Measurements on Sr3(BO3)2 (R-3c) find a volume of 13.48 Å³/atom (diffraction). At the DFT (r2SCAN) level, Sr3(BO3)2 [R-3c] shows a V/N of 13.5 Å3/atom.
At the DFT (r2SCAN) level, MgMn6P4 [P-6m2, #187] shows a V/N of 12.8 Å3/atom.
At the r2SCAN+rVV10 level, CuGa2AsTe2 [I-4m2] shows a V/N of 25.4 Å3/atom.
According to r2SCAN+U, CrHfF6 [I4/mmm, #139] has a V/N of 17.3 Å3/atom.
At the HSE06+D3 level, Cd2ZnTe2Se [Cmc21, #36] shows a V/N of 29.3 Å3/atom.
At the DFT (r2SCAN) level, Fe7Ir [Im-3m] shows a V/N of 12.2 Å3/atom.
According to DFT (r2SCAN), Zr7Ir3 [P63mc, #186] has a V/N of 21.2 Å3/atom.
At the DFT (r2SCAN) level, Sr3Ni2O5 [Immm, #71] shows a V/N of 13.5 Å3/atom.
According to DFT (r2SCAN), Ba5Pb3 [I4/mcm, #140] has a V/N of 45.3 Å3/atom.
At the DFT (r2SCAN) level, Zr2Mo3Co [P63/mmc] shows a V/N of 17.2 Å3/atom.
In experiments on Rb2CrF6 (Fm-3m), the volume is 17.20 Å³/atom (diffraction). At the DFT (r2SCAN) level, Rb2CrF6 [I4/mmm] shows a V/N of 17.0 Å3/atom.
At the hybrid DFT (HSE06) level, Mg2FePtO6 [R3, #146] shows a V/N of 10.3 Å3/atom.